Formula, Symmetry, System, Functional, Remark, Result, measured
manganese selenide, Cmc2_1, "uniaxial ε_[010] = +2%, ε_⊥ = 0", MACE-MPA-0+D3(BJ) (machine-learned potential), doubtful, "energy relative to the unstrained cell 1.887 meV/atom; uniaxial stress, positive in tension 1.197 GPa", -
Ga2SbBr, Cm, -, PBE+D3(BJ), -, bulk modulus 16 GPa, -
bromine trifluoride, Cmc2_1, "uniaxial ε_[001] = +3%, ε_⊥ = 0", rev-vdW-DF2, -, electron effective mass 1.47 electron masses, -
chromium(III) chloride, -, "2D slab, using the CrBr3 cell parameters", MACE-MPA-0 (machine-learned potential), -, lowest optical phonon at the zone centre (negative if imaginary) 91.06 cm⁻¹, -
W3ZrS4Se4, P-6m2, ε_biax = -1.2% in the (0001) plane, PBEsol, -, density of states within about 0.4 eV of the Fermi level 0.262 states/eV per atom, -
Fe3NiN, Pm-3m, +1.5% uniaxial strain along [110], LDA, -, magnetic moment 1.24 μB per atom, unstrained Fe3NiN (Pm-3m): saturation moment per atom = 1.43 μB (powder)
Cr6AlSiC4, P-6m2, -, PET-OMat-S (machine-learned potential), -, elastic constant C44 119.5 GPa; Poisson's ratio (Hill average) 0.255; longitudinal speed of sound in a polycrystal 7.911 km/s; transverse speed of sound in a polycrystal 4.538 km/s; elastic Debye temperature 694.4 K, -
Mn2Rh2SbIn3, Pm, on the lattice of Mn2Rh2SbBi3, vdW-DF2, -, density of states within about 0.4 eV of the Fermi level 0.717 states/eV per atom; largest spin moment on one atom 3.826 μB, -
Ti2Ta2NbCo5, P4/mmm, ε_biax = +1.5% in the (110) plane, PET-OMAD-S (machine-learned potential), -, volume 13.3 Å³ per atom, -
Au2NiSn3, R-3c, -, PBEsol, -, formation energy -0.20 eV per atom, -
ordered ZnTe0.5Se0.5, P-4m2, ε_biax = +0.5% in the (100) plane, PBE, -, lowest optical phonon at the zone centre (negative if imaginary) 59.69 cm⁻¹, -
zinc-blende GaN, F-43m, at 4.5 GPa, PBE0, -, computed smallest direct gap 3.680 eV, "GaN (cubic, F-43m) at ambient pressure: band gap = 3.3 eV"
Li2HN, R3m, -, r2SCAN, -, lattice constant a 3.561 Å; lattice constant c 8.975 Å; density 1.461 g/cm³; mean distance to the nearest neighbour 1.457 Å, "Li2HN (anti-fluorite, Fm-3m): density = 1.48 g/cm³"
Cu2In3, C2/m, -, r2SCAN, -, volume 19.4 Å³ per atom, -
terbium arsenide, Fm-3m, ε_biax = -1.5% in the (001) plane, SCAN, doubtful: it includes the strain energy of another functional's geometry, energy relative to the unstrained cell 17.98 meV/atom, -
CsCl-type IrAl, -, -, PBEsol, -, volume 13.4 Å³ per atom, -